Simulation summary

C3 Ga1 N1 Sn3 (Pm) was studied in DFT (LDA), where its V/N equals 14.3 Å3/atom.
zinc-blende CdS (F-43m) (+3% biaxial strain in the (111) plane) was studied in DFT-PBEsol, where its lowest optical phonon frequency at Γ (imaginary shown as negative) equals 217.2 cm^-1, its isotropic average of the lattice thermal conductivity tensor at 300 K equals 16.07 W/(m·K), its κ<sub>ph</sub>(300 K) perpendicular to the c axis equals 16.75 W/(m·K), its c-axis lattice thermal conductivity at 300 K equals 14.72 W/(m·K) and its average κ<sub>L</sub> at 300 K (isotopically pure) equals 16.79 W/(m·K). When CdS (phase not stated) is measured, the thermal conductivity is 20 W/(m K) (along c, 300 K, impurities at least 1e16 cm-3). When unstrained CdS (P63mc) is measured, the thermal conductivity is 16 W/(m K) (300 K). When unstrained CdS (greenockite, P63mc) is measured, the thermal conductivity is 14 W/(m K) (in the basal plane).
brownmillerite Sr2In2O5 (Ima2) (-0.8% uniaxial strain along [100]) was studied in r2SCAN+D3(BJ)+SOC, where its V/N equals 15.4 Å3/atom. Experimentally, unstrained Sr2In2O5 (Ima2) has a volume of 15.46 Å³/atom (diffraction).
Within DFT-r2SCAN, Al3 Cu4 Ir1 (P3m1) is found to have an e-ph resistivity at 300 K (I ∥ ab) of 13.72 micro-ohm cm, a c-axis electron-phonon resistivity at 300 K of 16.35 micro-ohm cm, an electron-phonon coupling constant λ of 0.324 and an electron mean free path (EMFP) at 300 K of 10.02 nm.
Within DFT-HSE06, Cu5 Pd3 (Cmmm) (under uniaxial strain of +0.8% in the [001] direction) is found to have a calculated bandgap of 0.00 eV.
Mn3 N1 (P6<sub>3</sub>22) was studied in DFT-r2SCAN (remark: not the ground state; doubtful), where its V/N equals 11.5 Å3/atom.
Within HSE06+D3, As1 At3 (R-3) (at 6 gigapascals) is found to have a lowest optical phonon frequency at Γ (imaginary shown as negative) of 42.02 cm^-1.
Within DFT-r2SCAN, white tin (Sn) ((100) plane strained biaxially by +2.4%, remaining dimensions unchanged) is found to have a density of states within about 0.2 eV of the Fermi energy of 0.464 states/eV per atom, a Fermi velocity averaged over the Fermi surface of 12.78 10⁵ m/s, an orientationally averaged unscreened plasma frequency of 8.793 eV, a direction-averaged resistivity scaling figure of merit (ρ<sub>0λ</sub>) of 8.852 10⁻¹⁶ Ω m², an E<sub>strain</sub> of 10.50 meV atom⁻¹ and an average in-plane stress (tensile positive) of 2.436 GPa.
Nb2 Pt3 Ru6 Ta1 (C2/m) was studied in DFT-r2SCAN, where its mass density equals 14.61 g/cc, its mean nearest-neighbor separation equals 2.742 Å, its lattice constant a equals 9.471 Å, its lattice constant b equals 5.545 Å, its c equals 6.746 Å and its β angle of the conventional unit cell equals 91.07 deg.
stannite Cu2HgSnTe4 ((001) plane strained biaxially by +2.25%, remaining dimensions unchanged) was studied in PET-MAD-S 1.6 (machine-learned potential), where its E<sub>strain</sub> equals 9.346 meV atom⁻¹ and its average in-plane stress (tensile positive) equals 2.093 GPa.
Hf3 S5 Se1 (Cm) was studied in r2SCAN+D3(BJ), where its V/N equals 22.9 Å3/atom.
Within DFT-HSE06, Ag1 As1 Mg1 (P4/nmm) (at the lattice parameters of MgAgSb) is found to have a lowest optical phonon frequency at Γ (imaginary shown as negative) of -62.48 cm^-1.